First-principles data

MS-PBEl gives Ga2 Nb1 Rh3 [P4/mmm, No. 123] an average DOS within approximately ±0.2 eV of the Fermi level of 0.313 states/eV per atom.

PET-MAD-S 1.6 (machine-learned potential) gives BaSrGa2 [P4/mmm] a formation energy of -0.42 eV atom⁻¹.

HSE06+D3(BJ) gives CH2N4 [P1, No. 1] (at 2 GPa) a calculated minimum direct band gap of 7.001 eV.

PBE0 predicts that Ac1 Al1 Li2 S1 Se2 Te1 [P1, No. 1] (remark: doubtful: it includes the strain energy of another functional's geometry) has a formation energy referenced to the Cm phases of Li2AcAlSe3S and Li2AcAlTe3S of 9.243 meV/atom.

BEEF-vdW predicts that L12 Fe3Ge (uniaxial [111] strain of -3%, laterally clamped) (remark: doubtful) has an E_strain of 11.16 meV/atom.

r2SCAN gives As3 Sb1 Sn2 Zn2 [C2, No. 5] (-2.4% biaxial strain parallel to (001)) (remark: without LO-TO splitting) a highest optical phonon frequency at Γ of 239 cm-1.

HSE06 gives Nb1 P2 [C2/m, No. 12] (+0.5% biaxial strain parallel to (001)) (remark: doubtful: the cell isn't fully relaxed) an E_strain of 0.900 meV/atom and a ⟨σ∥⟩ (tension positive) of 1.748 GPa.

LDA predicts that Bi1 F6 In1 V1 [P3, No. 143] has an average electron effective mass of 0.96 m0.

DD-RSH-CAM gives Al2 S1 Se1 Te1 [Cm, No. 8] (lattice fixed to that of Ga2SSeTe) a calculated minimum direct band gap of 2.611 eV.

LDA gives W4Ni3 [P6/mmm] a calculated energy band gap of 0.00 eV.

PBEsol predicts that Ag1 Cu1 In2 Te4 [I-4, No. 82] (at 3 GPa) (remark: without LO-TO splitting) has a highest optical phonon frequency at Γ of 195 cm-1.

LAK predicts that SrPt5 [P6/mmm] (-1.2% biaxial strain in the (10-10) plane) has an average DOS within approximately ±0.2 eV of the Fermi level of 0.538 states/eV per atom.

r2SCAN predicts that Al1 Co2 Ni1 [P4/mmm, No. 123] (at 3 GPa) has a (V − V0)/V0 of -1.528 %.

r2SCAN gives Na3 O6 Sc1 Y2 [C2/m, No. 12] (remark: doubtful) an orientationally averaged effective hole mass (harmonic average) of 1.127 m0.

TM predicts that In2 Se1 [P-3m1, No. 164] (-1.5% biaxial strain parallel to (11-20)) has a cell volume per atom of 25.2 Å³ per atom.

PET-OMAD-S (machine-learned potential) predicts that Cu4 In1 Li1 [F-43m, No. 216] (remark: without LO-TO splitting) has a highest optical phonon frequency at Γ of 318 cm-1.

HSE06 predicts that Ge1 Mo1 O2 [R-3m, No. 166] (ε_[11-20] = -2%, uniaxial) has a mean Fermi speed of 7.194 10⁵ m/s, an E_strain of 4.603 meV/atom and a σ_uniaxial (tensile > 0) of -4.870 GPa.

PET-OMat-S (machine-learned potential) gives Ag1 Au1 Sr1 [P-6m2, No. 187] a bulk modulus K of 43 GPa.

SevenNet-0 (machine-learned potential) gives La1 Pt3 Zn2 [P6/mmm, No. 191] a min. optical phonon freq. at Γ (imag. as negative) of -51.93 cm-1.

PBEsol gives K2 Na2 S4 Th1 [C2/m, No. 12] (remark: doubtful) an orientationally averaged effective hole mass (harmonic average) of 3.196 m0.

HSE06 gives Al3 B1 Ga1 P5 [R3m, No. 160] (lattice fixed to that of GaAl3BAs5) a calculated minimum direct band gap of 1.353 eV.

DD-r2SCANH predicts that O2 Si1 [P21/c, No. 14] (+1.5% biaxial strain parallel to (100)) has a calculated minimum direct band gap of 10.51 eV. When unstrained O2 Si1 (P42/mnm) is measured, the optical gap is 8.75 eV (single crystal, 290 K, optical absorption threshold).

LDA predicts that C40 VSi2 (+1% biaxial strain parallel to (11-20)) has a cell volume per atom of 12.5 Å³ per atom. Measurements on unstrained VSi2 (P6422) find a volume of 12.82 Å³/atom (diffraction).

HSE06 gives Ga1 Ta1 V1 [Imma, No. 74] (-0.5% biaxial strain parallel to (100)) an average DOS within approximately ±0.2 eV of the Fermi level of 0.483 states/eV per atom, an E_strain of 0.887 meV/atom and a ⟨σ∥⟩ (tension positive) of -1.977 GPa.